Calculated properties

Compound  Space group  Case  Functional  Remark  Result  observed
CrSeBr  P3m1, trigonal  neutral vacant Cr site, simulation box of 27 atoms  rVV10  -  net spin moment of the cell 21 μB; largest spin moment on one atom 2.973 μB  -
YPdAl₅  P4/mmm, tetragonal  neutral N interstitial defect, 28-atom cell, chemical potentials of the pure elements  PBEsol  -  formation energy -0.95 eV  -
Co₅Ni₂  -  (001)-oriented slab, ~11 Å slab cut parallel to the {210} planes of the cubic parent structure  PBEsol  -  magnetic moment 1.41 μB per atom  -
Ni2BiSbO8  Imm2  -  r2SCAN  -  formation energy -1.11 eV per atom  -
Au₂In  I4/mcm, tetragonal  -  r2SCAN+D3(BJ)-ATM  -  density of states within about 0.2 eV of the Fermi level 0.263 states/eV per atom  -
Ga₇P₃As₂Sb₂  Cm, monoclinic  Ge incorporated on the Ga sublattice (site 3 of 7), x_Ge = 7.14%  r2SCAN  -  lattice constant a 17.55 Å; lattice constant b 4.072 Å; lattice constant c 9.900 Å; mean distance from the doped site to its 4 nearest neighbours 2.507 Å; change in volume per atom 1.026 %  -
SiTe  P-3m1, trigonal  atomically thin sheet, 4-layer stack  r2SCAN+rVV10  -  work function 3.91 eV  -
Ba5Ca  P-62m  (10-10) surface, 12.8 Å film  PBEsol  doubtful: the cells may differ in a second way, such as a distortion that only some of them made, so their differences needn't come from the stated change  density of states within about 0.2 eV of the Fermi level 1.566 states/eV per atom  -
Ba₂SrIn  P1, triclinic  Ca incorporated on the Ba sublattice (11-fold site), 1 out of 16  PBEsol  -  lattice constant a 7.308 Å; lattice constant b 10.57 Å; lattice constant c 10.59 Å; mean distance from the doped site to its 11 nearest neighbours 3.903 Å; change in volume per atom -1.208 %  -
AuCrTe₂ (10-10)  R-3m, rhombohedral  film thickness 4.6 Å  HSE06  doubtful: it includes the strain energy of another functional's geometry  surface energy 0.50 J/m²  -
PbCu2O2  I41/amd  -  PBEsol  -  volume 14.7 Å³ per atom  PbCu2O2 (C2/c): volume 15.08 Å³/atom (diffraction)
PdAu₄Ag₄  I4/mmm, tetragonal  -  MS0  -  density of states within about 0.2 eV of the Fermi level 0.249 states/eV per atom  -
Fe3Al  Fm-3m  Ga substituting for Fe (next to 8 Fe), 4.17% Ga  HSE06  -  density of states within about 0.4 eV of the Fermi level 0.420 states/eV per atom; spin polarisation near the Fermi level -49.54 %; net spin moment of the cell 63.22 μB; largest spin moment on one atom 3.066 μB  -
Li₂SrAsH (100)  Cmcm, orthorhombic  film thickness 6.3 Å  SCAN  -  electron affinity 2.32 eV  -
Mg₂Zn₂Al (100)  P4/mbm, tetragonal  film thickness 16.5 Å  N12  -  density of states within about 0.2 eV of the Fermi level 0.426 states/eV per atom  -
Ta₇Nb₇V₇C₁₂P₂  P1, triclinic  intermediate pair  r2SCAN  -  density of states within about 0.4 eV of the Fermi level 0.501 states/eV per atom  -